DFT results

## AuBa2 [#166], at the lattice parameters of Ba2Pt
LAK results
density of states within about 0.2 eV of the Fermi level: 1.009 states/eV per atom
mean Fermi velocity: 3.463 10⁵ m/s

## F6FeNb [#225]
LDA results
volume: 15.3 Å³ per atom
experimental value: F6FeNb (R-3): volume = 14.85 Å³/atom (diffraction)

## Co2GeZn2 [#164], under uniaxial strain of -2.4% in the [11-20] direction
optPBE-vdW results
remark: without LO-TO splitting
top optical phonon: 285 cm⁻¹

## 2H-Se2W [#194]
LDA results
volume: 19.5 Å³ per atom
experimental value: volume = 20.26 Å³/atom (diffraction)

## SiTe2 [#122], under uniaxial strain of -0.8% in the [001] direction
r²SCAN results
energy relative to the unstrained cell: 0.080 meV/atom
uniaxial stress, positive in tension: -0.095 GPa

## AgAsBa2 [#166]
B1WC results
theoretical smallest direct gap: 1.377 eV

## Ca2PdAu [Fm-3m], +1% biaxial strain in the (110) plane, other dimensions held
SOGGA results
density of states within about 0.2 eV of the Fermi level: 0.461 states/eV per atom
mean Fermi velocity: 6.936 10⁵ m/s
energy relative to the unstrained cell: 1.701 meV/atom
mean in-plane stress, positive in tension: 1.308 GPa

## Al2MgS4 [#111]
MACE-MPA-0 (machine-learned potential) results
lowest optical phonon at the zone centre (negative if imaginary): 128.2 cm⁻¹

## AgInSn [#26]
PBEsol results
volume: 22.6 Å³ per atom

## OPTiY [#129]
SevenNet-l3i5 (machine-learned potential) results
shear modulus (Hill average): 34.76 GPa
Young's modulus (Hill average): 92.45 GPa
elastic constant C11: 134.7 GPa
elastic constant C12: 72.42 GPa
elastic constant C13: 62.44 GPa
elastic constant C33: 151.3 GPa

## CdMg5S5Se [#156]
PBEsol results
volume: 23.5 Å³ per atom

## Ge2Pb3SeTe4 [#160], at the lattice parameters of Pb3Sn2SeTe4
PBEsol results
theoretical smallest direct gap: 0.708 eV

## Co3HfIn3Zn3Zr2 [#44], biaxial ε_∥ = +1.5%, (001) plane
PBEsol results
volume: 15.9 Å³ per atom

## MgO6V2 [#12], -3.6% strain along [100], no Poisson relaxation
PBEsol+DMFT results
largest lasting moment of a d shell in the paramagnet: 0.000 μB
largest instantaneous moment of a d shell: 1.464 μB

## ordered Hg0.75Zn0.25Se [#160], biaxial ε_∥ = +2%, (11-20) plane
Stillinger-Weber (force field) results
energy relative to the unstrained cell: 5.663 meV/atom
mean in-plane stress, positive in tension: 1.703 GPa

## ordered W0.75Mo0.25SO [#6]
rVV10 results
mean electron mass: 0.66 electron masses